| formula | space group | system | theory | remark | result | measured |
|---|---|---|---|---|---|---|
| Hg4ZnSe5 | R3m, no. 160 | - | PET-OMat-S (machine-learned potential) | without LO-TO splitting | maximum zone-center phonon frequency (no LO-TO splitting) 200 cm^-1 | - |
| InGa2AlAs4 | Cm, no. 8 | - | DFT (PBE) | - | elastic Debye temperature θ_D 304.5 K | - |
| Al5InGa2P6As2 | P1, no. 1 | neutral P vacancy defect (site 3 of 6), 32-atom cell | r²SCAN+rVV10 | doubtful | net μ_spin per cell 0.333 μB; largest local magnetic moment (spin contribution) 0.046 μB | - |
| beta-Sn3N4 | - | - | PBE+D3 | doubtful: it includes the strain energy of another functional's geometry | heat of formation 0.3 eV/atom | - |
| MgSiO3 | C2/m, no. 12 | - | HSE06@PBE | - | theoretical largest eigenvalue gap in the neighborhood of the Fermi level 6.575 eV; theoretical gap between the highest occupied and lowest unoccupied levels 6.575 eV | MgSiO3 (enstatite, Pbca): band gap 8.8 eV (300 K, normal-incidence specular reflectance) |
| Sc3In2N5 | Immm, no. 71 | - | DFT (PBEsol) | - | lowest zone-centre optic mode frequency (negative when imaginary) 112.1 cm^-1 | - |
| monoclinic GaTe | C2/m | sheet, 1 layer | HSE06@PBE | doubtful: the k-mesh, or the interpolation on it, may be too coarse | theoretical band gap 1.8 eV | GaTe (C2/m): band gap 1.67 eV (nanostructure, 4 layers, room-temperature photoluminescence peak) |
| P | - | Sb substituting for P in a sheet, under +0.8% of biaxial strain in its plane, 6.25% Sb | DFT (PBE) | doubtful | electron affinity 4.0 eV | - |
| WMoSe2Te2 | P-6m2, no. 187 | Sb dopant on a Se site, 25% Sb | PW91 | - | theoretical gap between the highest occupied and lowest unoccupied levels 0.000 eV | - |
| ZrGeO4 | Cmmm | (010) surface, 16.9 Å film | HSE06@PBE | - | IP 8.5 eV | - |
| AuIn2Sn2 | Fmm2, no. 42 | - | DFT (PBE) | doubtful | mean density of states in a window of roughly ±0.4 eV centred on E_F 0.467 states/eV per atom | - |
| Sc2AlIn3N6 | C2/m, no. 12 | - | DFT-LDA | - | mean interatomic distance between indium and its 6 nearest neighbouring atoms 2.289 Å | - |
| LiY3S3TeSe | P-6, no. 174 | - | DFT-LDA | - | m_e* 0.53 mₑ | - |
| HfSSe | P-3m1, no. 164 | I dopant on a S site, 1 in 8 | DFT (r2SCAN) | doubtful: the moment doesn't fit the electron count, so bands are partly filled on this k-mesh | theoretical largest eigenvalue gap in the neighborhood of the Fermi level 0.776 eV; theoretical gap between the highest occupied and lowest unoccupied levels 0.000 eV | - |
| Bi2As4Se2Te7 | - | 2D slab | DFT (PBE) | doubtful | electron affinity 4.6 eV | - |
| In4AsPN2 | P-42m, no. 111 | - | DFT (PBEsol) | - | atomic volume 21 Å^3/atom | - |